Computed values

α-germanium selenide, uniaxial [001] strain of -3% | rev-vdW-DF2 | a-axis length 11.14 Å | lattice constant b 3.951 Å | lattice constant c 4.240 Å | D_calc 5.394 g/cm³ | avg. NN distance rNN 2.576 Å | shortest bond length from Ge to its first coordination sphere 2.576 Å; vs expt.: GeSe (Pnma): a = 10.818, b = 3.833, c = 4.388 Å (powder XRD, on the paper's own axes); unstrained GeSe (Pnma): density = 5.6 g/cm³
CdHgS2 (space group P3m1) | PBEsol | atomic volume 25.2 Å^3/atom
CoRh2NiAl4 (space group I4mm, No. 107) | PBEsol | atomic volume 12.4 Å^3/atom
CuBi (space group Fm-3m, No. 225) | r²SCAN | average DOS within approximately ±0.2 eV of the Fermi level 0.450 states/eV per atom | average vF 12.28 10⁵ m/s
KBiTe2 (space group R-3m), -0.8% biaxial strain in the (0001) plane | r²SCAN | min. optical phonon freq. at Γ (imag. as negative) 61.00 1/cm | average electronic part of the relative permittivity 10.14 | polarization-averaged long-wavelength refractive index 3.185
ZrTiGe2Si2 (space group C2, No. 5), +2% equibiaxial strain in (001) | LDA (VWN) | average DOS within approximately ±0.2 eV of the Fermi level 0.364 states/eV per atom
ZnCr2O4 (space group Fd-3m) | rigid-ion Morse (force field) (remark: not the ground state) | atomic volume 10.4 Å^3/atom; vs expt.: volume = 10.32 Å³/atom (298 K, diffraction)
CoHg5O6 (space group P3m1, No. 156) | HSEsol | net magnetization 0.25 μB per atom
NaCuH2Se2 (space group C2) | PBEsol (remark: without LO-TO splitting) | highest optical phonon frequency at Γ 2103 1/cm
Sn4S4SeTe3 (space group R3m) | PBEsol | atomic volume 27.1 Å^3/atom
MgZnAl4O8 (space group F-43m, No. 216), +0.75% equibiaxial strain in (111) | CHGNet 0.3.0 (machine-learned potential) | E_strained − E_unstrained 1.147 meV atom⁻¹ | mean biaxial stress (tension positive) 2.403 GPa
Nb3Ta3Al2 (space group R32, No. 155) | r²SCAN (remark: doubtful: it includes the strain energy of another functional's geometry) | ΔEf -0.19 eV/atom
Hf3ZrO8 (space group I-42m, No. 121), -1.2% equibiaxial strain in (100) | PBE | lattice constant c 10.36 Å | D_calc 9.419 g/cm³ | avg. NN distance rNN 2.065 Å | shortest bond length from O to its first coordination sphere 2.062 Å | maximum distance from O to its first-shell neighbors 2.079 Å | lattice strain Δd/d0 of the (100) planes 0.477 %
SnSi5C6 (space group P3m1, No. 156), -1.6% equibiaxial strain in (0001) | GFN1-xTB (tight binding) | effective mass of electrons 0.86 m_e
SnPbS4 (space group I-4, No. 82) | PET-OMAD-S (machine-learned potential) | second-order elastic constant C44 13.73 GPa
Pb2HfZrO6 (space group P4/mmm, No. 123) | MACE-MPA-0+D3(BJ) (machine-learned potential) | ΔEf -2.68 eV/atom
Mg4SnSiO8 (space group P3m1, No. 156) | SevenNet-l3i5 (machine-learned potential) | second-order elastic constant C44 35.53 GPa | Voigt-Reuss-Hill Poisson ratio ν_VRH 0.360 | isotropic aggregate VP 6.139 km/s | speed of sound (shear waves, polycrystal) 2.870 km/s | Debye temperature ΘD from the average sound velocity 424.2 K
La2V6Co11 (space group R-3m, No. 166) | PBE | a-axis length 8.659 Å | lattice constant c 11.98 Å
HfSSe (space group R3m, No. 160), uniaxial [1-100] strain of -1% | PBE | atomic volume 24.6 Å^3/atom
CaZnO2 (space group P3m1, No. 156) | r²SCAN | atomic volume 14.6 Å^3/atom
HS (space group P41212, No. 92) | PET-OMat-S (machine-learned potential) (remark: doubtful: it includes the strain energy of another functional's geometry) | ΔEf -0.07 eV/atom
3R-tungsten disulfide (space group R3m, No. 160), +2% equibiaxial strain in (10-10) | PBE+D3(BJ) | lattice constant c 18.49 Å | D_calc 7.629 g/cm³ | avg. NN distance rNN 2.403 Å | shortest bond length from W to its first coordination sphere 2.403 Å | maximum distance from W to its first-shell neighbors 2.420 Å | lattice strain Δd/d0 of the (10-10) planes -0.542 %; vs expt.: unstrained WS2 (3R, R3m): a = 3.162, c = 18.35 Å, density = 7.73 g/cm³
AuCu3-type YIn3 (space group Pm-3m, No. 221) | r²SCAN | bulk elastic modulus 60 GPa
Ga2TeSe (space group P3m1, No. 156) | rev-vdW-DF2 | second-order elastic constant C33 30.05 GPa | second-order elastic constant C44 9.62 GPa | Voigt-Reuss-Hill Poisson ratio ν_VRH 0.245
Cu2O (space group Pn-3m), +2.4% biaxial strain in the (110) plane, other dimensions held | MACE-MPA-0 (machine-learned potential) (remark: without LO-TO splitting) | highest optical phonon frequency at Γ 547 1/cm; vs expt.: unstrained Cu2O (Pn-3m): highest zone-centre phonon = 79 meV (Γ4- (Γ15-) mode)
PdCrO2 (space group C2/m, No. 12), uniaxial [010] strain of +3% | PBE | atomic volume 11.5 Å^3/atom
K3NaSe2O6 (space group P-3, No. 147) | optB88-vdW (remark: doubtful: it includes the strain energy of another functional's geometry) | ΔEf -1.66 eV/atom
CsTlCl3 (cesium thallium trichloride) (space group Fm-3m, No. 225), uniaxial [110] strain of +1% | PET-OMAD-S (machine-learned potential) | atomic volume 33.6 Å^3/atom
Sc8Zr3Fe4 (space group Fm-3m, No. 225) | PBE | ΔEf -0.04 eV/atom
ZrTa5C6 (space group P-3m1, No. 164) | revTPSS (remark: doubtful: it includes the strain energy of another functional's geometry) | ΔEf -0.80 eV/atom
SnSb2O4 (space group R-3m, No. 166), under 0.5 GPa | PBE+D3(BJ) | ΔV/V -1.032 %
HfNb4N5 (space group Immm), at 5 GPa | CHGNet 0.3.0 (machine-learned potential) | atomic volume 10.9 Å^3/atom